{"compound": "ZrNiBi", "space_group": "F-43m", "method": "r2SCAN meta-GGA", "computed E_g^SOC [eV]": 0.00}
{"compound": "monoclinic F8 Lu2 Pb1", "space_group": "C2/m", "method": "r2SCAN meta-GGA", "energy separation between the two highest valence bands [eV]": 0.01}
{"compound": "orthorhombic Ba1 F5 In1", "space_group": "P212121", "method": "r2SCAN meta-GGA", "average volume of barium atoms by Bader partitioning [Å^3]": 22.4, "average volume of indium atoms by Bader partitioning [Å^3]": 10.9, "average volume of fluorine atoms by Bader partitioning [Å^3]": 13.3}
{"compound": "monoclinic La6 S3 Se2 Si1", "space_group": "C2/m", "method": "r2SCAN+rVV10", "reflectivity at 450 nm [%]": 22, "reflectivity at 550 nm [%]": 24, "reflectivity at 633 nm [%]": 30, "reflectivity at 650 nm [%]": 31}
{"compound": "SrNb2O6", "space_group": "P-31m", "method": "HSE06 hybrid DFT", "computed band gap E_g [eV]": 5.29, "experiment": "SrNb2O6 (P21/c): band gap = 4.18 eV (powder, UV-vis diffuse reflectance absorption edge)"}
{"compound": "trigonal Cs3 O9 Th1 U2", "space_group": "P3m1", "method": "r2SCAN+U", "energy above hull (E_hull) [meV/atom]": 72, "crystallographic density D_x [g cm⁻³]": 7.90}
{"compound": "orthorhombic Nb1 Pt1 Rh1 Ta1", "space_group": "Pmmm", "method": "r2SCAN meta-GGA", "electron occupation of the 5d subshell per tantalum atom": 3.9, "E_F-referenced center of mass of the occupied Ta 5d partial DOS [eV]": -2.59, "electron occupation of the 4d subshell per niobium atom": 4.2, "E_F-referenced center of mass of the occupied Nb 4d partial DOS [eV]": -2.54, "electron occupation of the 4d subshell per rhodium atom": 8.2, "E_F-referenced center of mass of the occupied Rh 4d partial DOS [eV]": -3.00}
{"compound": "tetragonal Au1 Ga3 Mg4", "space_group": "P4/mmm", "method": "r2SCAN meta-GGA", "electron occupation of the 5d subshell per gold atom": 9.8, "E_F-referenced center of mass of the occupied Au 5d partial DOS [eV]": -5.16, "electron occupation of the 4s subshell per gallium atom": 1.6, "E_F-referenced center of mass of the occupied Ga 4s partial DOS [eV]": -6.02, "electron occupation of the 4p subshell per gallium atom": 2.9, "E_F-referenced center of mass of the occupied Ga 4p partial DOS [eV]": -2.99}
{"compound": "tetragonal Ac2 Hg1 O2", "space_group": "I4/mmm", "method": "r2SCAN+rVV10", "electron occupation of the 2p subshell per oxygen atom": 4.6, "E_F-referenced center of mass of the occupied O 2p partial DOS [eV]": -4.71}
{"compound": "hexagonal P4 Rh6 Sr1", "space_group": "P-6m2", "method": "r2SCAN meta-GGA", "cell volume per atom [A^3/atom]": 14.4}
{"compound": "ytterbium stannate pyrochlore", "method": "r2SCAN meta-GGA", "mean Bader charge on ytterbium atoms [e]": 2.19, "mean Bader charge on tin atoms [e]": 2.58, "mean Bader charge on oxygen atoms [e]": -1.36}
{"compound": "triclinic C11H18N2O2", "space_group": "P-1", "method": "r2SCAN+rVV10", "electron effective mass for density of states calculations [m0]": 13, "effective density of states at the conduction band edge at room temperature [cm⁻³]": 1.2e+21, "spacing of the two lowest CBs [eV]": 0.03, "effective mass (holes) [m0]": 7.0, "hole density-of-states effective mass [m0]": 9.1, "effective DOS N_v (T = 300 K) [cm⁻³]": 6.9e+20}
{"compound": "C8H8Br2F2", "space_group": "P21/c", "method": "r2SCAN+rVV10", "energy above hull (E_hull) [meV/atom]": 263, "cohesive energy per atom [eV per atom]": 4.44, "crystallographic density D_x [g cm⁻³]": 2.33}
{"compound": "orthorhombic Fe2 Pt3 Rh1", "space_group": "Cmmm", "method": "r2SCAN meta-GGA", "m(Fe) [μ_B]": 3.41, "m(Rh) [μ_B]": 0.78}
{"compound": "monoclinic Ba3 Mo2 O9 Y1", "space_group": "Cm", "method": "r2SCAN+U shifted to the HSE06 gap", "computed offset of the absorption onset above the band gap [eV]": 0.26, "lowest photon energy with direct absorption coefficient α_dir ≥ 10 μm⁻¹ [eV]": 1.79, "direct-transition absorption coefficient α(589 nm) [per μm]": 32, "ideal PCE at 0.5 μm absorber thickness (direct transitions only) [%]": 22.6}
{"compound": "rhombohedral Br8 K3 Mn1 Na3", "space_group": "R-3m", "method": "r2SCAN+U+rVV10", "EFG V_zz (K) [×10²¹ V/m²]": -1.38, "EFG asymmetry parameter η at the K site": 0.24, "magnitude of C_Q(K) [MHz]": 2.02, "K NQR frequency ν_NQR (highest line) [MHz]": 1.02, "EFG V_zz (Na) [×10²¹ V/m²]": 0.27, "EFG asymmetry parameter η at the Na site": 0.32}
{"compound": "monoclinic Br4 F2 K2 W1", "space_group": "C2/m", "method": "r2SCAN+U+rVV10", "shortest W–F distance [Å]": 1.94, "shortest W–Br distance [Å]": 2.57, "shortest K–F distance [Å]": 2.76}
{"compound": "monoclinic Ca3 Cl8 In2", "space_group": "C2/m", "method": "r2SCAN+rVV10", "EFG V_zz (In) [×10²¹ V/m²]": -1.66, "EFG asymmetry parameter η at the In site": 0.16, "magnitude of C_Q(In) [MHz]": 31.0, "In NQR frequency ν_NQR (highest line) [MHz]": 5.15}
{"compound": "orthorhombic Ba2 Sb2 Sn1", "space_group": "Cmc21", "method": "r2SCAN+rVV10", "electron effective mass for density of states calculations [m0]": 0.75, "effective density of states at the conduction band edge at room temperature [cm⁻³]": 1.6e+19, "spacing of the two lowest CBs [eV]": 0.00, "effective mass (holes) [m0]": 0.26, "hole density-of-states effective mass [m0]": 0.49, "effective DOS N_v (T = 300 K) [cm⁻³]": 8.5e+18}
{"compound": "triclinic Ag2 Br8 Cs1 Nb1", "space_group": "P-1", "method": "r2SCAN+rVV10", "effective electron mass at 12° to the a* axis [m0]": 0.63, "conduction-band effective mass at 13° from the c axis [m0]": 1.2, "effective electron mass at 13° to the b* axis [m0]": 7.0}
{"compound": "monoclinic As3 Ge1 P2 Sc6", "space_group": "C2/m", "method": "r2SCAN meta-GGA", "heat of formation [eV per atom]": -1.46}
{"compound": "monoclinic Ag2 Ni2 O6 Rh1", "space_group": "C2/m", "method": "r2SCAN+U", "single-crystal elastic constant C46 [GPa]": -0.6}
{"compound": "tetragonal Ba2 In2 N1 Sr2", "space_group": "I41/amd", "method": "r2SCAN meta-GGA", "partial DOS of Ba 5d states at E_F per eV and Ba atom": 0.63, "partial DOS of Sr 4d states at E_F per eV and Sr atom": 0.31, "partial DOS of In 5s states at E_F per eV and In atom": 0.013, "partial DOS of In 5p states at E_F per eV and In atom": 1.04, "partial DOS of N 2p states at E_F per eV and N atom": 0.16}
{"compound": "trigonal In1 Mn8 Ta3", "space_group": "P3m1", "method": "r2SCAN meta-GGA", "electron occupation of the 5p subshell per indium atom": 2.8, "E_F-referenced center of mass of the occupied In 5p partial DOS [eV]": -3.60}